{"formula": "Cu1 Pd2 Zr1", "sg": "I4/mmm, no. 139", "case": "on the lattice of ZrPd2Au", "xc": "DFT (PBEsol)", "D(E) averaged from about 0.2 eV below to about 0.2 eV above EF [states/eV per atom]": 0.411, "average band velocity magnitude at EF [10⁵ m/s]": 4.979, "direction-averaged Drude plasma frequency [eV]": 4.372, "in-plane Drude plasma frequency [eV]": 4.448, "Drude plasma energy ħω_p along the c axis [eV]": 4.215, "direction-averaged ρλ [10⁻¹⁶ Ω m²]": 14.39}
{"formula": "Cd3Zn2STe4", "sg": "Cm", "case": "-3.6% biaxial strain in the (010) plane, other dimensions held", "xc": "HISS", "theoretical electronic band gap [eV]": 2.31}
{"formula": "F6 K1 Ta1", "sg": "P42/mcm, no. 132", "case": "on the lattice of AgTaF6", "xc": "BLYP", "theoretical smallest direct gap [eV]": 6.564}
{"formula": "Ag4 Ca1 Zn1", "sg": "F-43m, no. 216", "case": "on the lattice of CaMgAg4", "xc": "HSE06 hybrid DFT", "D(E) averaged from about 0.2 eV below to about 0.2 eV above EF [states/eV per atom]": 0.452}
{"formula": "Ge5 Si3", "sg": "Pm, no. 6", "case": "+1.2% biaxial strain in the (001) plane", "xc": "DFT (PBEsol)", "remark": "doubtful: the gap is so narrow that the bands may be crossed or inverted", "theoretical smallest direct gap [eV]": 0.135}
{"formula": "SrNa2SiS3Se", "sg": "Cm", "xc": "HSE06 hybrid DFT", "E_form [eV/atom]": -1.38}
{"formula": "Al1 Ga5 In1 Sb7", "sg": "R3m, no. 160", "xc": "PET-OMat-S (machine-learned potential)", "frequency of the lowest Γ-point optical mode (negative values denote imaginary frequencies) [cm⁻¹]": 23.85, "average κL at 300 K [W/(m K)]": 10.29, "phonon thermal conductivity perpendicular to the c-axis at 300 K [W/(m K)]": 11.41, "lattice thermal conductivity in the c direction at 300 K [W/(m K)]": 8.075, "κl,avg (300 K, no isotope scattering) [W/(m K)]": 10.42}
{"formula": "Cd1 I4 Li2", "sg": "P-42m, no. 111", "xc": "DD-RSH-CAM", "theoretical electronic band gap [eV]": 4.93}
{"formula": "B1 In1 Sb6 Y4", "sg": "Cm, no. 8", "xc": "r2SCAN meta-GGA", "mean atomic volume [A^3/atom]": 33.2}
{"formula": "BaSr2NiS4", "sg": "C2/c", "xc": "DFT (PBEsol)", "remark": "not the ground state", "ω_max(Γ) of the simulation cell [cm⁻¹]": 390.3, "largest on-site spin moment [Bohr magnetons]": 1.004}
{"formula": "Mo1 Nb2 P5 Ta2", "sg": "P-6m2, no. 187", "xc": "PET-OMat-S (machine-learned potential)", "C44 [GPa]": 182.9, "ν_VRH": 0.239, "vL (polycrystal) [km s⁻¹]": 6.510, "vt (polycrystal) [km s⁻¹]": 3.812, "θD from elastic constants [K]": 502.1}
{"formula": "Ba2 Cu1 F1 O2", "sg": "R-3m, no. 166", "xc": "RS-DDH", "theoretical electronic band gap [eV]": 4.86}
{"formula": "S6 Te2 V3 W1", "sg": "P3m1, no. 156", "xc": "HSE06 hybrid DFT", "remark": "doubtful: it includes the strain energy of another functional's geometry", "E_form [eV/atom]": -0.78}
{"formula": "Ge2 La1 Mn1 Pd1", "sg": "I-4m2, no. 119", "case": "+2% biaxial strain in the (110) plane, other dimensions held", "xc": "r2SCAN meta-GGA", "frequency of the lowest Γ-point optical mode (negative values denote imaginary frequencies) [cm⁻¹]": 64.78}
{"formula": "AuSnSb", "sg": "F-43m", "xc": "HSE06 hybrid DFT", "remark": "without LO-TO splitting", "top zone-centre optical mode [cm⁻¹]": 92}
{"formula": "As1 Ca1 Mn1 P1 Rh1", "sg": "Imm2, no. 44", "xc": "r2SCAN+rVV10", "D(E) averaged from about 0.4 eV below to about 0.4 eV above EF [states/eV per atom]": 0.480, "excess enthalpy over a mechanical mixture of I-4m2 CaMnRhP2 and I-4m2 CaMnRhAs2 [meV/atom]": -2.671}
{"formula": "CdHgZn5O7", "sg": "R3m", "xc": "DFT (PBEsol)", "frequency of the lowest Γ-point optical mode (negative values denote imaginary frequencies) [cm⁻¹]": 10.57}
{"formula": "delafossite YCuO2", "sg": "R-3m", "case": "+2% uniaxial strain along [11-20]", "xc": "r2SCAN meta-GGA", "remark": "without LO-TO splitting", "top zone-centre optical mode [cm⁻¹]": 678}
{"formula": "Cd2Zn2STeSe2", "sg": "Amm2", "xc": "HSE06 hybrid DFT", "average distance from Se to its 4 nearest neighbors [angstrom]": 2.580}
{"formula": "zinc-blende BeS", "sg": "F-43m", "case": "+1.5% biaxial strain in the (001) plane", "xc": "MS-PBEl", "E_strained − E_unstrained [meV/atom]": 3.410, "mean biaxial stress (tension positive) [GPa]": 2.541}
{"formula": "Br1 Cs2 F5 K1 Mo1", "sg": "I4mm, no. 107", "xc": "DFT (PBEsol)", "θD from elastic constants [K]": 165.6}
{"formula": "Ge1 Si1", "sg": "Iba2, no. 45", "lab value": "Si0.5Ge0.5 (diamond-type random alloy, Fd-3m): highest zone-centre phonon = 490 cm⁻¹ (film, 300 K, Raman scattering)", "xc": "DFT (PBEsol)", "remark": "without LO-TO splitting", "top zone-centre optical mode [cm⁻¹]": 423}
{"formula": "Hf1 O4 Sr2", "sg": "Pbam, no. 55", "case": "+3% biaxial strain in the (001) plane", "xc": "DFT (PBEsol)", "E_strained − E_unstrained [meV/atom]": 19.09, "mean biaxial stress (tension positive) [GPa]": 6.673}
{"formula": "Y3Ni2Cu", "sg": "P4/mmm", "xc": "r2SCAN meta-GGA", "E_form [eV/atom]": -0.30}
{"formula": "N1 Pd1 Zr2", "sg": "R-3m, no. 166", "xc": "DFT (PBEsol)", "ρλ perpendicular to the c-axis [10⁻¹⁶ Ω m²]": 10.12, "ν_VRH": 0.352, "vL (polycrystal) [km s⁻¹]": 5.534, "vt (polycrystal) [km s⁻¹]": 2.643, "θD from elastic constants [K]": 356.0}
{"formula": "Bi1 Li1 S2", "sg": "R-3m, no. 166", "case": "+1.5% biaxial strain in the (0001) plane", "xc": "r2SCAN+D4", "theoretical electronic band gap [eV]": 1.65}
{"formula": "PdPbF6", "sg": "R-3", "case": "-1% biaxial strain in the (0001) plane", "xc": "DFT (PBEsol)", "static relative permittivity": 9.8}
{"formula": "Co1 La1 Pd1 Ti2", "sg": "I4mm, no. 107", "xc": "DFT (PBEsol)", "remark": "without LO-TO splitting", "top zone-centre optical mode [cm⁻¹]": 274}
{"formula": "Au4 Ca1 Sr1 Y2 Zn4", "sg": "C2/m, no. 12", "case": "-1.2% biaxial strain in the (001) plane", "xc": "HISS", "mean atomic volume [A^3/atom]": 22.4}
{"formula": "Hf3 S1 Se2 Te3", "sg": "P3m1, no. 156", "case": "-3% biaxial strain in the (0001) plane", "xc": "r2SCAN+D3(BJ)", "D(E) averaged from about 0.2 eV below to about 0.2 eV above EF [states/eV per atom]": 0.219, "mean biaxial stress (tension positive) [GPa]": -3.789}
{"formula": "In1 Pt2 Zn1", "sg": "Pmm2, no. 25", "case": "+0.5% biaxial strain in the (010) plane", "xc": "LDA (VWN)", "D(E) averaged from about 0.2 eV below to about 0.2 eV above EF [states/eV per atom]": 0.276, "average band velocity magnitude at EF [10⁵ m/s]": 10.31}
{"formula": "C1 O3 Sr1", "sg": "R3m, no. 160", "xc": "HSE06 hybrid DFT", "theoretical smallest direct gap [eV]": 6.475}